Measurements on PtS (P42/mmc) find a volume of 18.36 Å³/atom (diffraction). the platinum sulfide PtS (F-43m) was studied in PET-OMat-S (machine-learned potential), where its cell volume per atom equals 19.8 Å³/atom.
Within hybrid DFT (HSE06), Sc4RuCu2Zn intermetallic (R-3m) is found to have a computed electronic band gap of 0.00 eV.
V3Zn intermetallic (Pm-3m) (ferromagnetically ordered) was studied in DFT-PBEsol, where its DOS within ~0.4 eV of E_F equals 1.256 states/eV per atom, its DOS spin polarization near E_F equals -1.13 % and its maximum local spin moment equals 0.144 Bohr magnetons.
ilmenite-type ZnGeO3 (-2.25% (11-20) biaxial strain, out-of-plane dimension fixed) was studied in hybrid DFT (HSE06), where its computed direct band gap equals 4.917 eV and its optical transition energy (median) equals 12.82 eV.
NaAgZnSnS4 (I-4) (under biaxial strain of +1% in the (100) plane) was studied in DFT-PBEsol, where its E_strained − E_unstrained equals 0.579 meV atom⁻¹ and its average in-plane stress (tensile positive) equals 0.428 GPa.
C4H7BrINTe2 (Cc) (+1% [001] uniaxial strain) was studied in DFT-PBEsol, where its hole eff. mass (directional harmonic avg.) equals 2.378 m0, its E_strained − E_unstrained equals 0.063 meV atom⁻¹ and its uniaxial normal stress (compression negative) equals 0.118 GPa.
Within MACE-MPA-0+D3(BJ) (machine-learned potential), ordered In0.25Al0.75N (Pm) (under biaxial strain of +1% in the (001) plane) is found to have a cell volume per atom of 11.8 Å³/atom.
Within DFT (r2SCAN), AlPTe2Se2 (P1) is found to have a heat of formation of -0.29 eV/atom.
Within DFT-PBEsol, the molybdenum rhenium iridium germanide MoReIrGe (F-43m) (with the lattice vectors of MoMnIrGe) is found to have a bulk elastic modulus of 375 GPa.
Within SCAN, the magnesium lead tin selenide MgPb3Sn2Se6 (P3m1) (-2% [11-20] uniaxial strain) is found to have a computed electronic band gap of 0.00 eV.
TeAsCl (P3m1) was studied in rev-vdW-DF2, where its frequency of the lowest Γ-point optical mode (negative values denote imaginary frequencies) equals 99.98 1/cm.
Within DFT (LDA), MnAgCuAl intermetallic (F-43m) (+2% (001) biaxial strain, out-of-plane dimension fixed) is found to have an orbital magnetic moment of the most magnetic element of 0.010 Bohr magnetons.
Within DFT (r2SCAN), the sodium manganese arsenide NaMnAs (P4/nmm) (external pressure of 4.5 GPa) (remark: doubtful: it relaxed to a cell whose proportions differ from the given one's by over 8%) is found to have a S-wave velocity of the polycrystalline material of 2.508 km/s and a Debye temperature derived from elastic moduli of 310.3 K.
Within DFT (LDA), ordered YTe0.5S0.5 (R-3m) is found to have a cell volume per atom of 23.4 Å³/atom.
the indium gallium aluminum arsenide InGa2Al3As6 (R3) was studied in DFT (r2SCAN), where its VRH shear modulus G equals 41.78 GPa, its E_VRH equals 105.0 GPa, its elastic modulus C11 equals 133.5 GPa, its elastic modulus C12 equals 48.40 GPa and its elastic modulus C13 equals 32.30 GPa.
Cs4BiAsO5 (Cm) was studied in hybrid DFT (HSE06), where its computed electronic band gap equals 3.69 eV.